Simulation summary

DFT-r2SCAN predicts that Zn3Ga3O8 (R-3m, rhombohedral) has a shear modulus μ of 73 GPa and a Young's modulus of 194 GPa. DFT-r2SCAN gives the (11-1) facet of MnFeSi2 (P2_1, monoclinic) a surface formation energy of 2.01 J m⁻². DFT-r2SCAN gives Li14MnO8H (Cm, monoclinic) a cell volume per atom of 9.4 Å3/atom. DFT-r2SCAN predicts that B6Sb (R-3m, rhombohedral) has a shear modulus μ of 146 GPa and a Young's modulus of 340 GPa. DFT-HSE06 predicts that BaSr2Fe2N4 (Immm, orthorhombic) has a theoretical direct band gap of 1.54 eV. r2SCAN+rVV10 predicts that Cs2Ni33Ge15 (P-3m1, trigonal) (remark: the magnetic order is undecided) has a largest atomic magnetic moment of 0.06 Bohr magnetons, a spontaneous magnetization of 0.02 T, an abs((N_↑ − N_↓)/(N_↑ + N_↓)) at E_F of 28 % and an energy of the lowest non-ferromagnetic order relative to the ferromagnetic state of 0.0 meV per magnetic atom. DFT-r2SCAN predicts that tetragonal thallous perrhenate has a ΔE_f of -1.66 eV atom⁻¹. DFT-r2SCAN gives Ta5V16S40 (P2/m, monoclinic) a largest atomic magnetic moment of 1.72 Bohr magnetons, a spontaneous magnetization of 0.19 T, an abs((N_↑ − N_↓)/(N_↑ + N_↓)) at E_F of 100 % and an energy of the lowest non-ferromagnetic order relative to the ferromagnetic state of -16 meV per magnetic atom. DFT-r2SCAN predicts that ScAl (I-4, tetragonal) has a ΔE_f of -0.43 eV atom⁻¹. Measurements on Mg0.25Zn0.75S (alloy, P63mc) find a band gap of 3.95 eV (film, 300 K, optical transmission). DFT-HSE06 gives ordered Mg0.25Zn0.75S (P-43m, cubic) a theoretical direct band gap of 3.62 eV. r2SCAN+U predicts that NaFeAs2O7 (P2_1/c, monoclinic) has a surface oxygen vacancy formation energy of 1.44 eV. DFT-r2SCAN predicts that the (010) surface of ZrPtGa2 (Cmcm) has a surface formation energy of 1.23 J m⁻². DFT-HSE06 gives GeB4O7 (Pmn2_1, orthorhombic) a cell volume per atom of 8.3 Å3/atom. r2SCAN+rVV10 predicts that the (111) surface of InBr (Cmcm) has a surface formation energy of 0.21 J m⁻². r2SCAN+rVV10 predicts that Na5In2Ga3O10 (C2/m, monoclinic) has a B_0 of 126 GPa. DD-r2SCANH with spin-orbit coupling predicts that Na3Mg2TaO6 (C2/m) has a lowest direct band-to-band transition energy minus band gap in DD-r2SCANH of 0.13 eV. DFT-r2SCAN predicts that NdAc7O8Te4 (P2_1/m, monoclinic) has a shear modulus μ of 34 GPa and a Young's modulus of 86 GPa. r2SCAN+rVV10 gives KNaIr4Zn2Ge4 (P4mm) a B_0 of 54 GPa. DFT-r2SCAN predicts that Li3Ca2PN4 (P2_1, monoclinic) has a magnetization M of 0.00 μ_B/atom. DFT-r2SCAN gives the (001) facet of Ni3Rh2 (Immm, orthorhombic) a surface formation energy of 2.24 J m⁻². DFT-r2SCAN gives TiBeGe (P6_3/mmc, hexagonal) a shear modulus μ of 98 GPa and a Young's modulus of 235 GPa. DFT-PBEsol gives BaZr5TlN (Pmmn, orthorhombic) a cell volume per atom of 24.3 Å3/atom. DFT-r2SCAN predicts that CuMg8Zn6AlSe16 (I-42m) has a density of 4.13 g/cm^3 and a cohesion energy of 3.32 eV atom⁻¹. DFT-r2SCAN predicts that Hf2Mo2SiO12 (Pbcn, orthorhombic) has a magnetization M of 0.00 μ_B/atom. DFT-HSE06 predicts that Li17Zr9N17 (P3m1, trigonal) has a theoretical energy band gap of 1.54 eV. DFT-r2SCAN gives TiOs3Si2 (P-3m1) a density of 14.14 g/cm^3, an energy above the convex hull of competing phases of 12 meV/atom and a cohesion energy of 6.98 eV atom⁻¹. DFT-r2SCAN gives CaHf2N2 (R-3m, rhombohedral) a shear modulus μ of 106 GPa and a Young's modulus of 258 GPa. an estimate of Ce³⁺'s light (r2SCAN+U ΔSCF and a learned potential's force constants, scaled to measurement) gives Cs2NaGdHF5 (Amm2) a predicted energy of the 5d–4f luminescence of Ce³⁺ of 2.29 eV. BEEF-vdW gives Pt4Sn5 (P6_3/mmc, hexagonal) a magnetization M of 0.00 μ_B/atom. DFT-r2SCAN predicts that Ni2ZnGe3 (C2221) has a B_0 of 131 GPa. DFT-r2SCAN predicts that YScC (F-43m, cubic) has a density of 3.93 g/cm^3, an energy above the convex hull of competing phases of 38 meV/atom, a cohesion energy of 5.71 eV atom⁻¹ and a total DOS at the Fermi energy of 0.54 per eV per atom. HSE06 with spin-orbit coupling predicts that Pb6S5 (C2/m, monoclinic) has a theoretical energy band gap of 0.00 eV.